DFT results

1. rhombohedral KBiO2 (R-3m): DFT-PBE calculated smallest direct gap 1.746 eV
2. V3Pb (P63/mmc), -1% biaxial strain in the (0001) plane: PET-OMat-S (machine-learned potential) volume 16.2 Å³/atom; vs lab value: unstrained V3Pb (Pm-3n): volume 15.04 Å³/atom (diffraction)